DFT results

When Tl2HI (P4/mmm) (at p = 1 GPa) is calculated with revPBE, the N(E) within ~0.2 eV of EF is 0.068 states/eV per atom.
We ran PBE on an ultrathin sheet of SnSTe and found that its N(E) within ~0.2 eV of EF is 0.350 states/eV per atom and its average two-dimensional elastic modulus E2D is 20.70 N/m.
We ran MACE-MPA-0 (machine-learned potential) on layered perovskite Sr2RuO4 (I4/mmm) (-1.6% biaxial strain in the (001) plane) and found that its total energy per atom referenced to zero strain is 4.573 meV atom⁻¹ and its avg. in-plane stress (+ = tension) is -3.506 GPa.
When Fe2CoNi (P2/m) (+1% [010] uniaxial strain) is calculated with PBEsol, the longest Ni bond length in the first coordination shell is 2.431 Å and the mean ε_trans is -0.411 %.
When ThSb2 (P4/nmm) ((110)-plane biaxial strain: -0.75%) is calculated with PBEsol (remark: without LO-TO splitting), the highest-frequency Γ mode without LO–TO splitting is 152 cm-1.
In experiments on unstrained LiF (cubic, Fm-3m), the static permittivity is 8.9. When LiF (Fm-3m) (-0.5% biaxial strain in the (001) plane) is calculated with PBE, the εs is 10.6.
When Cd2MnZnTe4 (Cm) is calculated with PBE, the mh* (harmonic average over directions) is 0.174 mₑ and the maximum atom-resolved spin moment is 4.111 μ_B.
We ran PBE on MgPb3O4 (I4mm) and found that its calculated smallest direct gap is 2.246 eV.
When GeSi11 (Cm) ((001)-plane biaxial strain: +2.4%) is calculated with GFN1-xTB (tight binding), the mh* (harmonic average over directions) is 0.291 mₑ, the total energy per atom referenced to zero strain is 11.22 meV atom⁻¹ and the avg. in-plane stress (+ = tension) is 3.275 GPa.
When MgZnO2 (P-4m2) (at 8 GPa) is calculated with PBEsol, the εs is 6.8.
We ran PBEsol on Mg3Hf2O7 (Cmc2_1) ((001) plane strained biaxially by +4.5%, remaining dimensions unchanged) and found that its conduction-band effective mass is 0.37 mₑ.
We ran PBE on NbMnFe4 (P-6m2) ((0001)-plane biaxial strain: +2%) and found that its volume per atom is 13.1 A^3/atom.
We ran GW (G0W0 from PBE) on MgZnGe2O6 (R3) (in the MgZnSn2O6 lattice) and found that its calculated electronic band gap is 3.48 eV.
We ran PBE on GeSi2O6 (C222) and found that its volume per atom is 15.0 A^3/atom.
We ran PBEsol on Si3GeO8 (C2) and found that its volume per atom is 14.8 A^3/atom.
We ran GFN1-xTB (tight binding) on InB7N4P4 (Pmm2) and found that its lowest zone-centre optic mode frequency (negative when imaginary) is -230.6 cm-1.
We ran r2SCAN on TiAgAl2 (P4/mmm) and found that its volume per atom is 15.9 A^3/atom.
When an ultrathin sheet of BiSbIBr5 is calculated with LDA, the calculated smallest direct gap is 2.507 eV.
We ran GW (G0W0 from LDA) on ScInGaN3 (P3m1) and found that its calculated smallest direct gap is 2.719 eV.
When In2GaAlO6 (Cm) is calculated with PBE+D3 (remark: doubtful), the mh* (harmonic average over directions) is 2.072 mₑ.
When HfRhSi (P-62m) is calculated with PBE, the volume per atom is 15.9 A^3/atom.
When L12 Ni3Ge (Pm-3m) (at p = 2 GPa) is calculated with AM05 (remark: without LO-TO splitting), the highest-frequency Γ mode without LO–TO splitting is 328 cm-1.
When ZrN (Fm-3m) is measured, the volume is 11.99 Å³/atom (diffraction). When rock-salt ZrN (Fm-3m) is calculated with LDA, the volume per atom is 11.6 A^3/atom.
We ran LDA on Cd2Bi2Se5 (P-3m1) and found that its calculated electronic band gap is 0.15 eV.
When VCoAg (Imm2) is calculated with PBE (remark: doubtful), the N(E) within ~0.2 eV of EF is 1.021 states/eV per atom and the average electron speed at the Fermi level is 1.786 10⁵ m/s.
Experiment gives InAs (F-43m) a volume of 27.79 Å³/atom (diffraction). We ran PBEsol+D3 on zinc-blende InAs and found that its volume per atom is 28.0 A^3/atom.
When CdZnSeS (Pmm2) ((001)-plane biaxial strain: -1%) is calculated with PBE+D4, the volume per atom is 23.7 A^3/atom.
When MgCd2ZnO4 (Pm) ((100)-plane biaxial strain: -0.8%) is calculated with PBEsol, the mh* (harmonic average over directions) is 0.358 mₑ, the total energy per atom referenced to zero strain is 0.687 meV atom⁻¹ and the avg. in-plane stress (+ = tension) is -0.989 GPa.
In experiments on MgSiO3 (phase not stated), the formation enthalpy is -370.2 kcal/mol, or -3.211 eV/atom (298 K). When high-temperature clinoenstatite (MgSiO3) is calculated with LDA (remark: doubtful: it includes the strain energy of another functional's geometry), the formation energy from the elements is -3.19 eV/atom.
We ran PBEsol on In2GaAlSb4 (Pmm2) and found that its lowest zone-centre optic mode frequency (negative when imaginary) is 41.18 cm-1.
We ran PBE on α-KBH4 (F-43m) (uniaxially strained by +2% along [110], zero transverse strain) and found that its mh* (harmonic average over directions) is 1.686 mₑ, its total energy per atom referenced to zero strain is 0.149 meV atom⁻¹ and its tension-positive uniaxial stress is 0.471 GPa.
Measurements on Mg2Si (Fm-3m) find a volume of 21.22 Å³/atom (diffraction). We ran CHGNet 0.3.0 (machine-learned potential) on Mg2Si (Fm-3m) and found that its volume per atom is 21.5 A^3/atom.